DFT results

crystal  symmetry  case  method  result  expt.
Na2CdSnS4  I-4  Ca substituting for Na (site 2 of 2), 1 in 8  DFT-r2SCAN  unit-cell parameter a 6.379 Å; unit-cell parameter c 10.69 Å; doped-site bond distance d_avg, averaged over the 4 nearest neighbours 2.767 Å; atomic volume change ΔΩ/Ω0 1.776 %  -
KAg3ZrSe4  P-43m  -  DFT-r2SCAN  unit-cell parameter a 6.489 Å  -
trigonal HfZrCN  P3m1, No. 156  P at the C position (P(C)) (site 1 of 3), x_P = 8.33%  DFT-r2SCAN  unit-cell parameter a 3.288 Å; unit-cell parameter c 16.09 Å; doped-site bond distance d_avg, averaged over the 6 nearest neighbours 2.445 Å; atomic volume change ΔΩ/Ω0 1.696 %  -
tetragonal HfGeSe  P4/nmm, No. 129  -  DFT-r2SCAN  unit-cell parameter a 3.714 Å; unit-cell parameter c 8.194 Å  a = 3.69, c = 8.2 Å